DFT results

With RPBE, we obtain for AgCu2Sn (space group P-6m2) (remark: doubtful: it includes the strain energy of another functional's geometry) a formation enthalpy of 0.31 eV atom⁻¹.
With DFT-PBE, we obtain for Ba2SnPbO6 (space group P4/mmm) a formation enthalpy of -1.93 eV atom⁻¹.
Calculations on hexagonal copper monoselenide with PBE+D3(BJ) yield a formation enthalpy of -0.06 eV atom⁻¹. When it is measured, the formation enthalpy is -39.6 kJ/mol, or -0.205 eV per atom (at 298 K, by calorimetry).
With PBE+U, we obtain for FeGaF5 (space group Cmcm) a formation enthalpy of -2.77 eV atom⁻¹.
Calculations on Ca3Ce3Sn2 (space group Pmmm) with DFT-PBEsol yield a formation enthalpy of -0.28 eV atom⁻¹.
With r2SCAN+rVV10, we obtain for CaPbF4 (space group R-3m) (remark: doubtful: it includes the strain energy of another functional's geometry) a formation enthalpy of -3.47 eV atom⁻¹.
With DFT-PBEsol, we obtain for TiSi3O8 (space group C222) a formation enthalpy of -2.79 eV atom⁻¹.
With LAK, we obtain for BaCaHf2O6 (space group P4/mmm) a formation enthalpy of -3.67 eV atom⁻¹.
Calculations on MgPbO2 (space group P4mm) with rev-vdW-DF2 yield a formation enthalpy of -1.80 eV atom⁻¹.
With SCAN, we obtain for ScAuGe (space group P4222) (remark: doubtful: it includes the strain energy of another functional's geometry) a formation enthalpy of -0.50 eV atom⁻¹.
Calculations on BaPb2Sb2 (space group Cmc21) with DFT-PBEsol yield a formation enthalpy of -0.38 eV atom⁻¹.
With PET-OMAD-S (machine-learned potential), we obtain for SnMoSe4 (space group P3m1) (remark: doubtful: it includes the strain energy of another functional's geometry) a formation enthalpy of -0.29 eV atom⁻¹.
Calculations on YIn2GaO6 (space group R3) with MACE-MPA-0+D3(BJ) (machine-learned potential) yield a formation enthalpy of -2.33 eV atom⁻¹.
With PBE+D3(BJ), we obtain for TaReS2Te2 (space group P-6m2) a formation enthalpy of -0.27 eV atom⁻¹.
Calculations on Hf3ZrN2 (space group Immm) with DFT-r2SCAN (remark: doubtful: it includes the strain energy of another functional's geometry) yield a formation enthalpy of -1.36 eV atom⁻¹.
With DFT-PBE, we obtain for HfZr3N4 (space group P-3m1) (ordered P-3m1 structure with 12% unlike-atom pairs) a formation enthalpy of -1.72 eV atom⁻¹.
With MACE-MPA-0 (machine-learned potential), we obtain for Cu3Ag3Sn2 (space group Pmm2) a formation enthalpy of 0.06 eV atom⁻¹.
With DFT-PBE, we obtain for CaSrTi2O6 (space group Fm-3m) a formation enthalpy of -3.09 eV atom⁻¹.
With SevenNet-0 (machine-learned potential), we obtain for In4PAsSb2 (space group Aem2) a formation enthalpy of -0.15 eV atom⁻¹.
With DFT (LDA), we obtain for CaAu2Se4 (space group I41/a) a formation enthalpy of -0.61 eV atom⁻¹.
Calculations on AgBaGaF6 (space group P312) with r2SCAN+D3(BJ) (remark: doubtful: it includes the strain energy of another functional's geometry) yield a formation enthalpy of -2.92 eV atom⁻¹.
With DFT-r2SCAN, we obtain for ScBiFe2O6 (space group P4/mmm) (remark: doubtful: it includes the strain energy of another functional's geometry) a formation enthalpy of -1.64 eV atom⁻¹.
Calculations on Sr2HfTiO6 (space group I4/m) with DFT-PBE (remark: doubtful: it includes the strain energy of another functional's geometry) yield a formation enthalpy of -3.20 eV atom⁻¹.
With DFT-PBE, we obtain for RuCo2NiSi8 (space group Cm) a formation enthalpy of -0.40 eV atom⁻¹.
Calculations on SnMoSe2S2 (space group P-6m2) with rev-vdW-DF2 (remark: doubtful: it includes the strain energy of another functional's geometry) yield a formation enthalpy of -0.33 eV atom⁻¹.
With r2SCAN+SOC, we obtain for ZnCdHgSe3 (space group P3m1) a formation enthalpy of -0.60 eV atom⁻¹.
With PBE+D3(BJ), we obtain for GaSiGe2 (space group P1) (P1 order with 50% unlike pairs) (remark: doubtful: it includes the strain energy of another functional's geometry) a formation enthalpy of 0.16 eV atom⁻¹.
Calculations on Sr2RuSnO6 (space group I4/m) with DFT-r2SCAN (remark: not the ground state) yield a formation enthalpy of -2.22 eV atom⁻¹.
Calculations on palladium disulfide (space group P63/mmc) with PET-MAD-S 1.6 (machine-learned potential) (remark: doubtful: it includes the strain energy of another functional's geometry) yield a formation enthalpy of 0.11 eV atom⁻¹. When PdS2 (Pbca) is measured, the formation enthalpy is -78 kJ/mol (give or take 0.044, at 298 K).
Calculations on Rb2Ni3GeF12 (space group R-3m) with PBE+U yield a formation enthalpy of -2.66 eV atom⁻¹.
With MACE-MPA-0 (machine-learned potential), we obtain for ScPb2TaSe6 (space group Fm-3m) a formation enthalpy of -0.62 eV atom⁻¹.
With DFT-PBE, we obtain for SrCa6Sn (space group P4/mmm) (remark: doubtful: it includes the strain energy of another functional's geometry) a formation enthalpy of -0.16 eV atom⁻¹.